First-principles data

According to r2SCAN, BeW2O7 (space group C2, No. 5) has a mean atomic volume of 14.3 A^3/atom.
According to r2SCAN, LiHgBi (space group F-43m, No. 216) has a mean atomic volume of 27.3 A^3/atom.
When In2Se3 (R3m) is measured, the volume is 27.25 Å³/atom (diffraction). At the r²SCAN+rVV10 level, In2Se3 (space group R3m, No. 160) shows a mean atomic volume of 27.3 A^3/atom.
According to PBEsol, Sc3ZrMo4C8 (space group P-3m1) has a mean atomic volume of 10.9 A^3/atom.